In2Cd3GeO8 (Cm, #8), +0.75% biaxial strain parallel to (001)
functional: SevenNet-0 (machine-learned potential)
strain energy: 0.658 meV/atom
mean biaxial stress (tension positive): 0.974 GPa

ordered GaP0.8As0.2 (Cm, #8)
functional: PET-OMAD-S (machine-learned potential)
frequency of the lowest Γ-point optical mode (negative values denote imaginary frequencies): 72.59 cm⁻¹

galena (PbS) (Fm-3m), +1.5% biaxial strain in the (001) plane
functional: optB86b-vdW
average volume per atom: 27.1 Å³ per atom
experimental value: unstrained PbS (Fm-3m): volume 25.91 Å³/atom (150 K, diffraction)

yttrium orthoaluminate (YAlO3) (R32, #155)
functional: DFT (LDA)
remark: doubtful
directional harmonic mean hole mass ⟨1/mh*⟩⁻¹: 1.713 m₀

ordered Sn0.25Ge0.5Si0.25O2 (Cmm2, #35), +2% biaxial strain parallel to (001)
functional: DFT (PBE)
maximum first-shell bond length around oxygen: 2.316 Å
strain perpendicular to the (001) plane: -1.120 %

t-hafnium dioxide, +2% biaxial strain in (001), no Poisson relaxation
functional: HSE06@PBE
theoretical band gap: 6.20 eV
experimental value: unstrained HfO2 (amorphous): band gap 5.7 eV (electron energy loss spectroscopy)

Ru2WNbO8 (P2/m, #10)
functional: DFT (r2SCAN)
theoretical band gap: 0.00 eV

ordered AlP0.25As0.75 (Pmm2, #25), +2% biaxial strain parallel to (001)
functional: DFT (PBEsol)
unit-cell parameter a: 4.062 Å
b lattice parameter: 8.125 Å
unit-cell parameter c: 5.500 Å
mass density: 3.327 g/cm³
⟨dNN⟩: 2.433 Å
minimum first-shell distance around As: 2.467 Å

TiMo3CN3 (P3m1)
functional: WC
remark: doubtful: it includes the strain energy of another functional's geometry
heat of formation: -0.65 eV atom⁻¹

ZnMnTe2 (Pmmm), +1.5% biaxial strain in the (010) plane
functional: revTPSS
electronic density of states near the Fermi level (within about 0.4 eV): 0.252 states/eV per atom
maximum site-projected spin moment: 4.077 μ_B

wurtzite MgO (P63mc)
functional: DFT (LDA)
relative energy (rocksalt phase = 0): 138.9 meV/atom

tantalum(IV) sulfide (TaS2), 2D sheet
functional: DFT (PBE)
WF: 5.08 eV